DFT results

Compound, Symmetry, Functional, Remark, Result, measured
ordered CaMg0.5Zn1.5, #213, r2SCAN, -, theoretical E_gap 0.00 eV, -
CrTiO2(OH)3, #8, r2SCAN+rVV10, -, net magnetization 0.00 μB/atom, -
TaAsO4, #9, r2SCAN, -, V/N 13.4 Å³ per atom, -
thorium nitride fluoride, #216, r2SCAN, -, theoretical E_gap 3.75 eV, ThNF (R-3m): band gap 3.0 eV (approximate experimental value)
NbCo2Pd, #139, r2SCAN, -, net magnetization 0.00 μB/atom, -
elpasolite Rb2NaVF6, -, r2SCAN+U, the magnetic order is undecided, net magnetization 0.20 μB/atom, -
PbBiU4N4, #123, r2SCAN+rVV10, -, V/N 19.2 Å³ per atom, -
high-temperature clinopyroxene LiCrSi2O6, -, r2SCAN, -, formation enthalpy -2.79 eV atom⁻¹, -
NiMnS2, P3m1, r2SCAN, -, maximum local magnetic moment 4.15 μ_B; magnetization 0.55 T, -
(AsCl3)(AsF3), #31, r2SCAN+rVV10, -, theoretical smallest direct gap 4.65 eV, -
SrV2H6, Fd-3m, r2SCAN, -, net magnetization 0.00 μB/atom, -
Rb2LiTlF6, #225, HSE06, -, V/N 15.8 Å³ per atom, -
Na3FeO2, #12, r2SCAN, -, abs(P(EF)) 49 %, -
W3Mo2Te6Cl6, #8, r2SCAN+rVV10, -, theoretical E_gap 0.76 eV, -
Rb2Sn2O3, #59, PBE, -, formation enthalpy -1.41 eV atom⁻¹, -
anatase titanium dioxide, -, DD-r2SCANH, -, theoretical E_gap 3.99 eV, band gap 3.23 eV (anatase)
CsV3Bi4Sb, #191, r2SCAN, -, V/N 30.1 Å³ per atom, -
Mn6RhGa, #123, r2SCAN, -, volumetric mass density 7.27 g/cc; cohesive energy per atom 3.69 eV atom⁻¹; DOS at EF 0.58 per eV per atom, -
Na3H(OH)2, #66, PBE, -, volumetric mass density 1.57 g/cc; signed distance to the hull of all other phases (positive above) 15 meV atom⁻¹; cohesive energy per atom 3.06 eV atom⁻¹, -
Cs2BaBr4, #9, r2SCAN+rVV10, -, theoretical E_gap 4.94 eV, -
cubic perovskite gadolinium aluminate, -, r2SCAN, -, volumetric mass density 7.58 g/cc; signed distance to the hull of all other phases (positive above) 70 meV atom⁻¹; cohesive energy per atom 6.74 eV atom⁻¹, "GdAlO3 (perovskite, Pnma): density 7.44 g/cm³ (from unit-cell volume)"
Zn2FeAl3O8, R-3m, r2SCAN+U, -, maximum local magnetic moment 4.00 μ_B; magnetization 0.00 T; min(E_non-FM) − EFM -14 meV per magnetic atom, -
Li6O(CO3)2, Immm, r2SCAN, -, V/N 9.8 Å³ per atom, -
CaV2O4, P21/m, r2SCAN, -, net magnetization 0.00 μB/atom, -
Y2HfWO8, #5, r2SCAN, -, theoretical E_gap 3.17 eV, -
cesium dicyanamide, #44, r2SCAN+rVV10, -, formation enthalpy -0.11 eV atom⁻¹, -
LiAgO2, P42/mmc, HSE06, -, theoretical E_gap 2.12 eV, -
GdPdP, #194, r2SCAN, -, shear modulus μ 49 GPa; Young's modulus 130 GPa, -
sodium tetrafluoroborate, #19, DD-r2SCANH, -, theoretical E_gap 15.41 eV, -
ScNi2P2, I4/mmm, r2SCAN, -, V/N 12.9 Å³ per atom, -
PdCl2, P-3, r2SCAN+rVV10, -, theoretical E_gap 0.65 eV, -
GeVO3, #161, r2SCAN+U, the magnetic order is undecided, net magnetization 0.59 μB/atom, -